Computed values

Calculations on orthorhombic ordered Ge0.125Si0.875 [#38] (4.5 GPa) with DFT (PBEsol) (remark: without LO-TO splitting) yield a highest phonon wavenumber at q = 0 (without LO–TO splitting) of 524 cm-1.
With SevenNet-0 (machine-learned potential), we obtain for orthorhombic Ga2AlAs3 [#44] (+1.6% uniaxial deformation along [010]) a total energy per atom referenced to zero strain of 1.428 meV/atom and a stress along the uniaxial loading direction (positive for tension) of 1.210 GPa.
Calculations on orthorhombic ordered Sc0.5Ga0.5N [#74] with PW91 (remark: doubtful: it includes the strain energy of another functional's geometry) yield an energy relative to the Fd-3m ordering of 15.71 meV/atom.
With DFT (PBEsol), we obtain for orthorhombic Ni3Ag3Sn2 [#25] (+1% biaxial (010) strain at constant perpendicular cell length) an average nearest-neighbor distance of 2.716 Å, a shortest bond length from Ni to its first coordination sphere of 2.639 Å and a longest center-to-vertex distance in the Ni coordination polyhedron of 3.031 Å.
Calculations on TiOsP [P-62m] (-3% biaxial strain in the (10-10) plane) with DFT (PBE) (remark: doubtful: the average over energy may be far from the value at the Fermi level itself, and can even change the other way) yield a mean density of states in a window of roughly ±0.2 eV centred on EF of 0.706 states/eV per atom.
With PBE+D3(BJ), we obtain for tetragonal Mg5Ge3H [#140] a mean density of states in a window of roughly ±0.4 eV centred on EF of 0.233 states/eV per atom.
Calculations on auricupride (AuCu3) with DFT (PBE) (remark: doubtful) yield an average vF of 8.377 10⁵ m/s.
Calculations on trigonal ordered Ga0.75Al0.25As [#156] (uniaxial ε_[0001] = +3.6%, ε⊥ = 0) with SevenNet-0+D3(BJ) (machine-learned potential) yield a lowest q = 0 optical phonon frequency ν_opt (minus sign if imaginary) of 48.94 cm-1.
In the lab, SnTiO3 (R-3) shows a = 5.075 Å (powder X-ray diffraction). Calculations on rhombohedral SnTiO3 [#148] with DFT (PBE) yield a crystallographic density Dx of 4.173 g/cm3, an average nearest-neighbor distance of 1.967 Å, a length of lattice vector a of 5.140 Å, a lattice constant c of 22.39 Å and a mean bond length between the Sn site and its 6 nearest neighbours of 2.824 Å.
In experiments on BiSbO4 (C2/c), the volume is 12.86 Å³/atom (293 K, diffraction). With DFT-LDA, we obtain for tetragonal BiSbO4 [#115] a volume of 12.3 A^3/atom.
With MACE-MPA-0 (machine-learned potential), we obtain for trigonal MoSnSi [#153] an elastic constant C44 of 70.19 GPa.
With PET-OMAD-S (machine-learned potential), we obtain for monoclinic ordered Zr0.5Ti0.5N [#10] a volume of 10.6 A^3/atom.
As measured, PbHfO3 (perovskite, Pbam) has a band gap of 3.4 eV (optical measurement). Calculations on cubic PbHfO3 [Pm-3m] with HSE06 hybrid DFT yield a computed min. direct gap of 3.490 eV.
With r2SCAN meta-GGA, we obtain for PbZrO3 [I4/m] (on the lattice of PbTiO3) an average electron effective mass of 0.35 m_0.
Calculations on a nanosheet of Mo3S4Te2 (uniaxially strained by -1.6% along a shortest lattice vector) with PBE0@PBE (remark: doubtful) yield an ionisation energy of 5.42 eV.
Experimentally, Cu2SnS3 (Cc) has a = 6.65, b = 11.53, c = 6.66 Å (powder, on the paper's own axes) and a density of 4.708 g/cm³ (monoclinic, single crystal, X-ray density). With r2SCAN meta-GGA, we obtain for monoclinic Cu2SnS3 [#9] a length of lattice vector a of 6.641 Å, a cell length b of 11.50 Å, a lattice constant c of 6.663 Å, a crystallographic density Dx of 4.740 g/cm3, an average nearest-neighbor distance of 2.313 Å and a conventional unit cell angle β of 109.7 degrees.
Calculations on orthorhombic MgNi2P [#62] with DFT (PBEsol) yield a longest center-to-vertex distance in the Ni coordination polyhedron of 2.827 Å.
Calculations on tetragonal Ba2AlTaO6 [#123] with AM05 yield a volume of 12.8 A^3/atom.
Calculations on MgCdTe2 [R3m] (-3% biaxial strain in the (0001) plane, other dimensions held) with DFT (PBEsol) yield a lowest q = 0 optical phonon frequency ν_opt (minus sign if imaginary) of 24.97 cm-1.
In experiments on unstrained CdSnO3 (ilmenite, R-3), the band gap is 3.07 eV. Calculations on rhombohedral CdSnO3 (+3% equibiaxial strain in (11-20)) with DFT (PBEsol) yield a computed energy band gap of 0.88 eV.
With DFT (PBEsol), we obtain for trigonal MnFeCo4Ni2 [#156] (+1% equibiaxial strain in (0001)) a volume of 10.5 A^3/atom.
Calculations on monoclinic In4P2AsSb [#8] with MACE-MPA-0 (machine-learned potential) yield a lowest q = 0 optical phonon frequency ν_opt (minus sign if imaginary) of 44.86 cm-1.
With MACE-MPA-0 (machine-learned potential), we obtain for trigonal RuCoNiAl6 [#156] an elastic constant C44 of 35.07 GPa.
With DFT (PBEsol), we obtain for cubic PtCoSi [#216] (remark: doubtful: it includes the strain energy of another functional's geometry) a heat of formation of -0.56 eV atom⁻¹.
With rev-vdW-DF2, we obtain for hexagonal WReS4 [#187] (4.5 GPa) a ΔV/V of -7.416 %.
Measurements on SrTiO3 (cubic perovskite, Pm-3m) find a density of 5.116 g/cm³ (X-ray density). With DFT (PBE), we obtain for tetragonal SrTiO3 [#99] a crystallographic density Dx of 4.946 g/cm3, an average nearest-neighbor distance of 2.078 Å, a length of lattice vector a of 3.932 Å, a lattice constant c of 3.983 Å and a mean bond length between the Sr site and its 4 nearest neighbours of 2.718 Å.
Calculations on monoclinic CTe3O [#8] with DFT (PBE) yield a computed energy band gap of 0.00 eV.
In the lab, SiO2 (amorphous) shows an electron mass of 0.5 m_e (film, tunnelling effective mass, thermally grown thin oxide, Fowler-Nordheim tunnelling). With optB88-vdW, we obtain for quartz (SiO2) [#154] an average electron effective mass of 0.50 m_0.
Calculations on cubic ordered Ta0.5Nb0.5Co2 [#216] (-2.4% uniaxial deformation along [001]) with PET-OMat-S (machine-learned potential) yield a volume of 12.5 A^3/atom.
With HSE06 hybrid DFT, we obtain for triclinic Ag2ZnSiSe4 [#1] (remark: doubtful: it includes the strain energy of another functional's geometry) an energy relative to the I-4 ordering of 40.80 meV/atom.
Calculations on tetragonal ordered CdS0.5Se0.5 [#115] (sheared by +3.6% between the [100] and [001] axes) with GW (G0W0 from PBE) yield a computed energy band gap of 1.51 eV.
Calculations on MgCd2ZnSe4 [Cm] with r2SCAN meta-GGA yield a heat of formation of -0.94 eV atom⁻¹.